{"compound": "CaRhAl11", "space_group": "P-1", "system": "neutral C interstitial, 26-atom cell", "method": "PBEsol", "D(E) averaged from about 0.4 eV below to about 0.4 eV above EF [states/eV per atom]": 0.359}
{"compound": "ScAlN2", "space_group": "P4/nmm", "system": "(100) slab, 12.3 Å film", "method": "r²SCAN", "electron affinity (EA) [eV]": 2.92}
{"compound": "ZrFeCo4", "space_group": "F-43m", "system": "neutral Fe-on-Co antisite defect (Fe_Co), 24-atom cell", "method": "HSE12s", "D(E) averaged from about 0.4 eV below to about 0.4 eV above EF [states/eV per atom]": 0.300, "degree of spin polarisation around EF [%]": -0.10, "net magnetic moment of the simulation cell (spin only) [μB]": 41.61, "maximum local spin moment [μB]": 3.426}
{"compound": "Mg2Y3Au3In", "space_group": "Amm2", "system": "(010) slab, 6.5 Å film", "method": "HSE06", "D(E) averaged from about 0.2 eV below to about 0.2 eV above EF [states/eV per atom]": 0.806}
{"compound": "Yb5Ag3", "space_group": "Fmmm", "system": "Y substitutional on Yb (Y_Yb) (9-fold site), 1 in 20", "method": "r²SCAN", "D(E) averaged from about 0.4 eV below to about 0.4 eV above EF [states/eV per atom]": 0.587}
{"compound": "Ca2Ni3CuSi2", "space_group": "P3m1", "system": "(11-20) slab, 9.9 Å film", "method": "HSE06", "remark": "doubtful: it includes the strain energy of another functional's geometry", "E_surf [J/m²]": 1.42}
{"compound": "Ge2SbAsF10", "space_group": "P1", "method": "GW (G₀W₀@PBEsol)", "calculated band gap [eV]": 6.66}
{"compound": "LaNiO6At", "space_group": "P312", "system": "neutral La self-interstitial (La_i), 27-atom cell", "method": "LC-ωPBE", "calculated largest gap near EF [eV]": 6.408, "calculated energy gap between occupied and unoccupied states [eV]": 6.408, "net magnetic moment of the simulation cell (spin only) [μB]": 3, "maximum local spin moment [μB]": 0.849}
{"compound": "Rb2Cu2TiS4", "space_group": "P42/mcm", "system": "vanadium substitutional on Ti, 1 in 4", "experiment": "undoped Rb2Cu2TiS4 (P42/mcm): optical gap 2.19 eV (at an unstated temperature, from optical measurements)", "method": "r²SCAN", "calculated largest gap near EF [eV]": 0.732, "calculated energy gap between occupied and unoccupied states [eV]": 0.308}
{"compound": "Pb2Ti3O8", "space_group": "C2/m", "system": "(110) slab, 16.0 Å film", "method": "r²SCAN+rVV10", "IP [eV]": 5.42}
{"compound": "HfS2", "space_group": "R-3m", "system": "two-dimensional crystal, 2 layers", "method": "rVV10", "me* [m_0]": 0.44}
{"compound": "CoPt4", "space_group": "R-3m", "method": "MEAM (force field)", "atomic volume [A^3/atom]": 14.5}